First-principles data

DFT-r2SCAN run on MgBaS₂ (Pnma, orthorhombic) finished: bulk modulus = 52 GPa
r2SCAN+rVV10 run on S (P2/c, monoclinic), without spin polarization finished: formation energy = 0.03 eV/atom [lab value: S (monoclinic, P21/c): formation enthalpy = 0.3 kJ/mol (relative to orthorhombic S)]
DFT-r2SCAN run on ZnV₄Si₃ (R3, rhombohedral) finished: density = 5.48 g/cm³, energy above competing phases = 268 meV/atom, cohesive energy = 4.52 eV/atom, states at Fermi level = 0.62 per eV per atom
r2SCAN+U run on ZnSrO₂ (Pnma, orthorhombic) finished: volume = 13.8 Å³/atom [lab value: volume = 13.90 Å³/atom (diffraction)]
DFT-PBEsol run on Al₈Ga₆IrMgSc₁₆ (Fm3̄m, cubic) finished: bulk modulus = 84 GPa
DFT-r2SCAN run on Fe₂Mn₆Nb₃Zr(101̄0) surface (P3m1, trigonal) finished: surface energy = 2.28 J/m2
DFT-r2SCAN run on WY₃N₅ (P6₃mc, hexagonal) finished: density = 6.20 g/cm³, energy above competing phases = 0 meV/atom, cohesive energy = 6.47 eV/atom
r2SCAN+U run on TiMg₂O₃ (P3̄m1, trigonal) finished: density = 4.12 g/cm³, energy above competing phases = 55 meV/atom
DFT-r2SCAN run on Ti₃B₂ (P4/mbm, tetragonal) finished: magnetic moment = 0.00 μB/atom
r2SCAN+rVV10 run on Zn2OSe (P21) finished: volume = 17.1 Å³/atom
PBEsol+U+V (U and V by linear response) run on YMnSiO5 (C2/c), element: Mn finished: largest moment of an atom by PBEsol+U+V = 3.22 μB
DFT-r2SCAN run on ScSr₂O₃ (I4mm, tetragonal) (remark: the magnetic order is undecided) finished: magnetic moment = 0.17 μB/atom
DFT-r2SCAN run on AuAlSi2 (R-3m) finished: density = 6.05 g/cm³, energy above competing phases = 101 meV/atom, cohesive energy = 4.19 eV/atom, states at Fermi level = 0.24 per eV per atom
DFT-r2SCAN run on Hf2VN4 (C2/m) finished: formation energy = -1.60 eV/atom
DFT-r2SCAN run on Ti₃Zn₂O₈(101) surface (P2₁, monoclinic) finished: ionization potential = 7.52 eV
DFT-r2SCAN run on IrPaY (Pnma, orthorhombic) finished: volume = 23.9 Å³/atom
r2SCAN+U run on VHfAg₂O₅ (Pna2₁, orthorhombic) finished: volume = 15.2 Å³/atom
DFT-HSE06 run on ZrHfSe₂S₂ (P2/m, monoclinic) finished: theoretical band gap = 1.14 eV
DFT-HSE06 run on B-phase VO₂ finished: formation energy = -2.59 eV/atom [lab value: V2O4 (P21/c): formation enthalpy = -342 kcal/mol, or -2.47 eV/atom (298 K)]
r2SCAN with spin-orbit coupling run on In₂HgGeAs₄ (I4̄2m, tetragonal) finished: inversion energy by r2SCAN (negative if inverted) = -0.47 eV
DFT-r2SCAN run on Ca2MgS3 (P-3m1) finished: magnetic moment = 0.00 μB/atom
DFT-r2SCAN run on WTa₃(114) surface (Immm, orthorhombic) finished: work function = 4.18 eV
r2SCAN+rVV10 run on GeNbSbO5 (P1) finished: volume = 13.1 Å³/atom
DFT-r2SCAN run on Ru₂SnFe₂Mg₂O₁₂ (C2/m, monoclinic) finished: shear modulus = 75 GPa, Young's modulus = 188 GPa
DFT-r2SCAN run on Mo3Mn2Ru4Zn2Al (I4/mmm) (remark: the magnetic order is undecided) finished: largest atomic moment = 3.00 μB, magnetisation = 0.21 T, size of the spin polarisation at Fermi level = 35 %, lead of parallel spins over the best other order = 2 meV per magnetic atom
DFT-r2SCAN run on Be₃N₂ (Pnma, orthorhombic) finished: density = 2.54 g/cm³, energy above competing phases = 346 meV/atom, cohesive energy = 5.07 eV/atom [lab value: Be3N2 (α, cubic, Ia-3): density = 2.71 g/cm³ (theoretical)]
r2SCAN+rVV10 run on VIrBi₂Te₆ (R3, rhombohedral) finished: formation energy = -0.22 eV/atom
DFT-r2SCAN run on Al₂Fe₃ (I4₁/amd, tetragonal) finished: volume = 12.4 Å³/atom
DFT-r2SCAN run on BaCuTaTe4 (I222) finished: magnetic moment = 0.00 μB/atom
DFT-r2SCAN run on Sr2ZnGeS5 (P21/c) finished: density = 3.56 g/cm³, energy above competing phases = 10 meV/atom, cohesive energy = 4.12 eV/atom
HSE06+D3 run on CuAg₃TeS (I4₁md, tetragonal) finished: theoretical band gap = 0.73 eV
DFT-r2SCAN run on Zn₂Ag₂SiO₅ (P6₃, hexagonal) finished: volume = 13.2 Å³/atom